formula & space group & theory & cell volume per atom [Å^3/atom] & experiment \\
\hline
Rh$_2$CdNa$_2$O$_6$ & #12 & DFT-r2SCAN & 12.5 & - \\
InScMgTe$_3$ & #63 & r2SCAN+rVV10 & 30.1 & - \\
Zn$_2$Pt$_2$RhMgY$_3$ & #38 & DFT-r2SCAN & 19.9 & - \\
RhTi$_3$Hf$_2$ & #166 & DFT-r2SCAN & 17.9 & - \\
MgBa$_4$ & #139 & DFT-r2SCAN & 57.8 & - \\
NiCuF$_4$ & #65 & r2SCAN+U & 11.1 & - \\
CuIrLa$_2$ & #11 & DFT-r2SCAN & 24.5 & - \\
Zn$_3$Au$_2$Y & #12 & DFT-r2SCAN & 18.2 & - \\
V$_2$ThO$_6$ & #12 & r2SCAN+U & 12.3 & - \\
NpAgNa$_2$Se$_4$ & #10 & DFT-r2SCAN & 24.6 & - \\
PtHgO$_2$ & #166 & DFT-r2SCAN & 16.4 & - \\
CuPd$_{10}$Mg$_6$ & #162 & DFT-r2SCAN & 15.5 & - \\
ordered Pd$_3$Sn$_{0.75}$Ge$_{0.25}$ & #123 & DFT-r2SCAN & 15.7 & - \\
CeTlKBr$_6$ & #102 & r2SCAN+rVV10 & 40.1 & - \\
InMgCu$_2$S$_4$ & #121 & DFT-r2SCAN & 20.6 & - \\
Fr2LiTaTe4 & Fddd & r2SCAN+rVV10 & 41.9 & - \\
CuPt$_3$ & #166 & DFT-r2SCAN & 14.5 & - \\
AuCu3-type UGe$_3$ & - & DFT-r2SCAN & 19.0 & volume 18.60 Å³/atom (diffraction) \\
hexagonal plutonium(III) hydride & #194 & DFT-r2SCAN & 10.2 & - \\
Ag$_5$Ge$_2$Te$_7$ & #5 & r2SCAN+rVV10 & 30.5 & - \\
FeMn$_3$N & #221 & DFT-r2SCAN & 12.0 & - \\
RuMn$_2$Cr & #123 & DFT-r2SCAN & 13.7 & - \\
SnNa$_3$Cl$_6$ & #146 & r2SCAN+rVV10 & 25.2 & - \\
Nb$_4$ScTe$_8$ & #194 & r2SCAN+rVV10 & 26.5 & - \\